First-principles data

Task: estimate the PBE+D4 result for Bi₂TeSe₂ (C2/m).
Answer: mean atomic volume 30.3 Å3/atom
In experiments on Bi2TeSe2 (R-3m), the volume is 29.43 Å³/atom (diffraction).

Task: estimate the PBEsol result for a V_{Cs} (q = 0) center (10-fold site) in CsGaTe₂ (C2/c) (32-atom host supercell, chemical potentials taken from the elemental phases).
Answer: formation energy E_f 2.94 eV